{"formula": "R-diniobium pentoxide", "case": "-1% uniaxial strain along [010]", "xc": "PBEsol", "volume [Å³ per atom]": 14, "measured": "unstrained Nb2O5 (C2/m): volume 14.64 Å³/atom (diffraction)"}
{"formula": "Sr4AsP", "sg": "Cmcm", "xc": "PET-OMAD-S (machine-learned potential)", "volume [Å³ per atom]": 31}
{"formula": "Sr4As", "sg": "Pm-3m", "xc": "WC", "volume [Å³ per atom]": 43}
{"formula": "LaCuTe2", "sg": "Pmma", "xc": "PBEsol", "volume [Å³ per atom]": 31}
{"formula": "Sc2MoAl5", "sg": "I4mm", "xc": "PET-OMat-S (machine-learned potential)", "volume [Å³ per atom]": 17}
{"formula": "Cs2OsO2F4", "sg": "C2/m", "xc": "PBEsol", "volume [Å³ per atom]": 19}
{"formula": "Cr3Co4Zn", "sg": "R-3m", "xc": "r2SCAN+rVV10", "volume [Å³ per atom]": 11}
{"formula": "molybdenum triselenide (MoSe3)", "sg": "Imma", "xc": "HISS", "volume [Å³ per atom]": 22}
{"formula": "Pb3Sn2S2Se3", "sg": "R3m", "xc": "LDA", "volume [Å³ per atom]": 25}
{"formula": "Ca2VO4", "sg": "I4/mmm", "xc": "TM", "volume [Å³ per atom]": 12}
{"formula": "SrAu2Sn", "sg": "R-3m", "xc": "PBEsol", "volume [Å³ per atom]": 25}
{"formula": "GaAlN2", "sg": "P-4m2", "case": "-0.8% biaxial strain in the (001) plane", "xc": "HSE06", "volume [Å³ per atom]": 11}
{"formula": "KAsF6", "sg": "R-3", "xc": "PBEsol", "volume [Å³ per atom]": 15, "measured": "volume 14.17 Å³/atom (291 K, diffraction)"}
{"formula": "In3GaN2Sb2", "sg": "C2/m", "xc": "PBEsol", "volume [Å³ per atom]": 20}
{"formula": "GaAl3Sb4", "sg": "P3m1", "xc": "LDA", "volume [Å³ per atom]": 28}
{"formula": "TiHfMoC3", "sg": "Imm2", "xc": "HSE06", "volume [Å³ per atom]": 11}
{"formula": "CeZrPd2Sb2", "sg": "P-3m1", "xc": "r2SCAN", "remark": "not the ground state; doubtful", "volume [Å³ per atom]": 22}
{"formula": "Al5NP3As", "sg": "R3m", "xc": "r2SCAN", "volume [Å³ per atom]": 19}
{"formula": "Ta2Hf5", "sg": "I4/mmm", "xc": "HSE06", "volume [Å³ per atom]": 22}
{"formula": "InGaS3", "sg": "Cmc21", "case": "+1.5% biaxial strain in the (010) plane", "xc": "PET-OMat-S+D3(BJ) (machine-learned potential)", "volume [Å³ per atom]": 23}
{"formula": "K2BaSrI6", "sg": "C2/m", "xc": "MS-B86bl", "volume [Å³ per atom]": 51}
{"formula": "Si2GeSn", "sg": "P-4m2", "xc": "LDA", "volume [Å³ per atom]": 23}
{"formula": "Ti2ZrS4Se2", "sg": "P3m1", "case": "+0.5% biaxial strain in the (0001) plane", "xc": "rVV10", "volume [Å³ per atom]": 22}
{"formula": "fcc iridium", "sg": "Fm-3m", "case": "-0.75% uniaxial strain along [111]", "xc": "MEAM (force field)", "volume [Å³ per atom]": 14, "measured": "unstrained Ir (Fm-3m): volume 14.15 Å³/atom (diffraction)"}
{"formula": "Na4LiInO4", "sg": "C2", "xc": "PBEsol", "volume [Å³ per atom]": 14}
{"formula": "CrB-type ZrAl", "xc": "r2SCAN", "volume [Å³ per atom]": 20}
{"formula": "GeSiO4", "sg": "P2221", "xc": "r2SCAN", "volume [Å³ per atom]": 15}
{"formula": "Hf3Te2", "sg": "I4/mmm", "xc": "optB88-vdW", "volume [Å³ per atom]": 25}
{"formula": "rocksalt burnt lime", "sg": "Fm-3m", "case": "+0.8% uniaxial strain along [110]", "xc": "r2SCAN", "volume [Å³ per atom]": 14, "measured": "unstrained CaO (Fm-3m): volume 13.92 Å³/atom (300 K, diffraction)"}
{"formula": "MgCd3Hg2Se2Te4", "sg": "P1", "xc": "PBEsol", "remark": "doubtful: it relaxed to a cell whose proportions differ from the given one's by over 8%", "volume [Å³ per atom]": 32}
{"formula": "Sc5Co4Cu", "sg": "P4/mmm", "xc": "PET-OMat-S (machine-learned potential)", "volume [Å³ per atom]": 16}
{"formula": "HfSn2S6", "sg": "R-3", "xc": "HSE06+D3(BJ)", "volume [Å³ per atom]": 22}